Simulation summary

Task: estimate the DFT-LDA result for the Bi_Si defect in wurtz-kesterite Ag2FeSiS4 (1 in 4) (remark: doubtful: it includes the strain energy of another functional's geometry).
Answer: substitutional energy 1.9 eV

Q: What does MS1 give for BaCuCrTe3 [#11]?
A: The total magnetic moment per atom is 0.5 μB/atom.

Task: estimate the GGA-PBEsol result for Hf3Zr3TiN8 [#166].
Answer: density of electronic states g(E) within roughly 0.4 eV on either side of the Fermi level 0.240 states/eV per atom

Task: estimate the GGA-PBEsol result for the (10-11) surface of Ta3Nb4Co6 [R-3m] (12.6 Å film).
Answer: density of electronic states g(E) within roughly 0.2 eV on either side of the Fermi level 1.226 states/eV per atom

Q: What does r²SCAN give for the neutral Vac_Al defect (site 8 of 9) in Pt5NiAl9 [#156] (45-atom cell)?
A: The density of electronic states g(E) within roughly 0.4 eV on either side of the Fermi level is 0.245 states/eV per atom.

Task: estimate the r²SCAN result for the Mn_Ni defect (site 1 of 4) in Fe4Pt3Ni7 [#123] (7.14% Mn).
Answer: density of electronic states g(E) within roughly 0.4 eV on either side of the Fermi level 0.808 states/eV per atom, spin polarisation in the vicinity of the Fermi level -54.46 %, total spin moment per cell 38.74 μ_B and maximum local spin moment 3.776 μ_B

Task: estimate the HSE12s result for the Zn_Nb defect in Cu3Nb2O8 [#2] (1 in 4) (remark: not the ground state).
Answer: computed largest Eg near the Fermi energy 2.318 eV, computed electronic gap between occupied and empty levels 2.318 eV, total spin moment per cell 3 μ_B and maximum local spin moment 0.827 μ_B
As measured, Cu3Nb2O8 (P-1) has a band gap of 2.5 eV (film, 145 nm, 295 K, UV-vis absorption edge).

Q: What does r²SCAN give for Pt substituting for Si in Y5Si3 [P63/mcm] (1 in 12)?
A: The density of electronic states g(E) within roughly 0.4 eV on either side of the Fermi level is 0.627 states/eV per atom.

Task: estimate the SCAN result for the neutral Vac_Li defect (6-fold site) in NaLi4NBr2 [#166] (32-atom cell, from the pure elements) (remark: doubtful: it includes the strain energy of another functional's geometry).
Answer: defect formation energy 1.4 eV

Q: What does HSE give for Ag5SnSe6 [#12] (remark: doubtful: it includes the strain energy of another functional's geometry)?
A: The formation energy from the elements is -0.1 eV per atom.

Task: estimate the r2SCAN+rVV10 result for a 2D sheet of GeBi2S2Te2 [#160] (1 layer) (remark: doubtful).
Answer: ionization energy 4.9 eV

Q: What does r²SCAN give for a neutral Si vacancy (site 1 of 3) in SnGe12Si3 [Pm] (32-atom cell, from the pure elements)?
A: The defect formation energy is 2.7 eV.

Task: estimate the GGA-PBEsol result for the P_O defect (next to 1 Hf, 2 La and 1 Sr) in SrLa2HfO6 [#146] (1 in 18).
Answer: substitutional energy 6.4 eV

Task: estimate the r2SCAN+D3(BJ) result for Ti3S2SeTe3 [R3].
Answer: volume 24 Å3/atom

Q: What does r²SCAN give for NpRu2Si2(1 0 0) [#139] (6.2 Å film)?
A: The total magnetic moment per atom is 0.8 μB/atom.

Q: What does DFT-LDA give for Co2Ga3Sn [#42]?
A: The density of electronic states g(E) within roughly 0.4 eV on either side of the Fermi level is 0.638 states/eV per atom.

Q: What does mBEEF give for the neutral Vac_Ga defect (site 4 of 7) in Ga7AlSe6S2 [#156] (48-atom cell, from the pure elements) (remark: doubtful: it includes the strain energy of another functional's geometry)?
A: The defect formation energy is 2.9 eV.

Task: estimate the HSE06+D3(BJ) result for a 2D sheet of TiCl2 [#160] (2 layers).
Answer: electron band mass 1.31 mₑ

Task: estimate the GGA-PBEsol result for Ga2CrAlO6 [R3].
Answer: formation energy from the elements -2.2 eV per atom

Q: What does GAM give for the (110) surface of HfTiSe4 [Imma] (10.3 Å film) (remark: doubtful: it includes the strain energy of another functional's geometry)?
A: The surface energy per unit area is 0.2 J m⁻².

Q: What does SevenNet-l3i5 (machine-learned potential) give for the Se_S defect (5-fold site) in RbUCuS3 [#63] (1 in 18)?
A: The substitutional energy is 0.3 eV.

Q: What does GAM give for Pb substituting for Si (site 4 of 4) in Sn3Si4Ge7 [Imm2] (1 in 8) (remark: doubtful: it includes the strain energy of another functional's geometry)?
A: The substitutional energy is 0.8 eV.

Q: What does PBEsol+DMFT give for the neutral Cr_W defect in WCrMn4 [#216] (24-atom cell)?
A: The highest long-lived on-site d-electron moment in the paramagnetic (PM) phase is 0.858 μ_B and the maximum instantaneous local moment of a d shell is 2.309 μ_B.

Q: What does GGA-PBEsol give for Ti4TaAl5(1 1 0) [#123] (4.0 Å film)?
A: The computed E_gap is 0.0 eV.

Q: What does HSE give for MoAlN2(11-20) [#156] (7.5 Å film)?
A: The density of electronic states g(E) within roughly 0.2 eV on either side of the Fermi level is 0.092 states/eV per atom.

Task: estimate the DFT-LDA result for a (101) film of Pd2AgCu3 (about 8 Å thick ({310} on the underlying cubic axes), with Ni for the outermost Cu).
Answer: density of electronic states g(E) within roughly 0.2 eV on either side of the Fermi level 0.783 states/eV per atom, spin polarisation in the vicinity of the Fermi level -51.77 % and maximum local spin moment 0.729 μ_B

Q: What does PET-OMat-S (machine-learned potential) give for the Cd_Co defect in B2 CoSi (1 in 16)?
A: The substitutional energy is 4.6 eV.

Q: What does optPBE-vdW give for BaYZn2Ge2 [#164]?
A: The density of electronic states g(E) within roughly 0.2 eV on either side of the Fermi level is 0.601 states/eV per atom.

Q: What does PET-OMat-S (machine-learned potential) give for MgBeHg4S6 [Cm]?
A: The bulk elastic modulus is 56 GPa.

Task: estimate the BEEF-vdW result for Co2WSiGe [#63].
Answer: formation energy from the elements 0.1 eV per atom

Q: What does HSEsol give for the (100) surface of GeSi3 [P-4m2] (13.6 Å film, hydrogen-capped)?
A: The computed direct band gap is 1.437 eV.

Task: estimate the r²SCAN result for Ta2NbSb [#131].
Answer: density of electronic states g(E) within roughly 0.4 eV on either side of the Fermi level 0.524 states/eV per atom